First-principles data

Zn<sub>4</sub>SSe<sub>2</sub>Te in Amm2, #38 by PBE+D3(BJ) (remark: doubtful: it includes the strain energy of another functional's geometry) -> E<sub>form</sub> -0.6 eV per atom
Cu<sub>3</sub>AsS<sub>3</sub> in R3c, #161 by PBE0 -> calculated lowest direct bandgap 3.103 eV [expt.: Cu3AsS3 (I-43m): band gap = 1.0 eV (approximate)]
Co<sub>2</sub>Ni<sub>2</sub>SiGe<sub>3</sub> in Pm, #6, -3% uniaxial deformation along [010], cell otherwise fixed by PBE -> N(E) within ~0.2 eV of E<sub>F</sub> 0.366 states/eV per atom
platinum dialuminide (PtAl<sub>2</sub>) in Fm-3m, #225, with the lattice vectors of PtIn<sub>2</sub> by PBE -> min. optical phonon freq. at Γ (imag. as negative) 98.57 1/cm
TaInO2 in P-6m2 by PW91 (remark: without LO-TO splitting) -> highest phonon wavenumber at q = 0 (without LO–TO splitting) 572 1/cm
K<sub>3</sub>NaCrCl<sub>6</sub> in R-3m, #166 by PET-OMat-S (machine-learned potential) -> E<sub>form</sub> -1.8 eV per atom
1T-hafnium disulphide, -1% (0001) biaxial strain by PBE+D3(BJ) -> strain energy per atom 2.816 meV/atom, mean in-plane stress σ<sub>∥</sub> (positive = tensile) -1.765 GPa
Co<sub>2</sub>TaNbO<sub>8</sub> in C2/m, #12 by PBE+U -> E<sub>form</sub> -2.3 eV per atom
InGa<sub>2</sub>P<sub>3</sub> in Cmc2<sub>1</sub>, #36, +2% strain applied along the [100] axis by PBE -> cell parameter a 4.057 Å, cell parameter along the b axis 20.63 Å, unit-cell parameter c 6.546 Å, density ρ 4.210 g/cm³, average nearest-neighbor distance 2.415 Å, shortest Ga–neighbor distance in the first coordination shell 2.377 Å
Ru3PtRh2 in P3m1, -3% biaxial strain in the (0001) plane, other dimensions held by LDA -> average nearest-neighbor distance 2.576 Å, shortest Ru–neighbor distance in the first coordination shell 2.542 Å, longest Ru–neighbour distance in the first coordination sphere 2.699 Å
HfZr in P-6m2, #187, -4.5% (0001) biaxial strain by r2SCAN -> cell parameter a 3.073 Å, unit-cell parameter c 5.275 Å, density ρ 10.38 g/cm³, average nearest-neighbor distance 3.073 Å, shortest Zr–neighbor distance in the first coordination shell 3.073 Å, longest Zr–neighbour distance in the first coordination sphere 3.179 Å
Ni2AgIn in P-6m2 by r2SCAN (remark: doubtful: it includes the strain energy of another functional's geometry) -> E<sub>form</sub> 0.1 eV per atom
BaPbZr2O6 in Pmm2 by MACE-MPA-0 (machine-learned potential) -> B<sub>0</sub> 137 GPa
MgZn<sub>2</sub>S<sub>3</sub> in P3m1, #156 by HSE06@PBE -> calculated lowest direct bandgap 3.533 eV
Ga3Te in Fm-3m by PBE -> N(E) within ~0.2 eV of E<sub>F</sub> 0.534 states/eV per atom
W<sub>2</sub>MoSe<sub>9</sub> in Cmmm, #65 by PET-MAD-S 1.6 (machine-learned potential) -> min. optical phonon freq. at Γ (imag. as negative) -75.48 1/cm
KLaTi<sub>2</sub>O<sub>6</sub> in Amm2, #38, +1% strain applied along the [100] axis by PBEsol -> calculated lowest direct bandgap 2.025 eV
GaAl2P3 in P3m1 by HSE06 -> calculated energy gap 2.2 eV
BaCo<sub>2</sub>SbAsO<sub>8</sub> in R3, #146, with the lattice vectors of BaCo<sub>2</sub>AsPO<sub>8</sub> by revPBE -> calculated energy gap 0.0 eV
iron(III) vanadate (FeVO<sub>4</sub>) in F222, #22, with the lattice vectors of FeNbO<sub>4</sub> by r2SCAN -> highest spin magnetic moment among all atomic sites 3.848 μB [expt.: unstrained FeVO4 (P-1): ordered moment = 4.51 μB (for Fe, the largest of three sites, along the ellipse's major axis, at 2 K, by neutron diffraction)]
InGaAlN<sub>3</sub> in P3m1, #156 by HSE06@PBE -> calculated lowest direct bandgap 1.943 eV
Ga2AlAs3 in P3m1, on the lattice of Ga2AlP3 by HSE06@PBE -> calculated lowest direct bandgap 2.278 eV
CuO in Cmce, -1.2% biaxial strain in the (001) plane by rev-vdW-DF2 -> atomic volume 10 Å³ per atom [expt.: unstrained CuO (C2/c): volume = 10.13 Å³/atom (diffraction)]
Ti<sub>3</sub>Ta<sub>3</sub>C<sub>4</sub>Si<sub>2</sub> in P3m1, #156, -0.8% (0001) biaxial strain by PBE -> out-of-plane strain normal to (0001) 0.794 %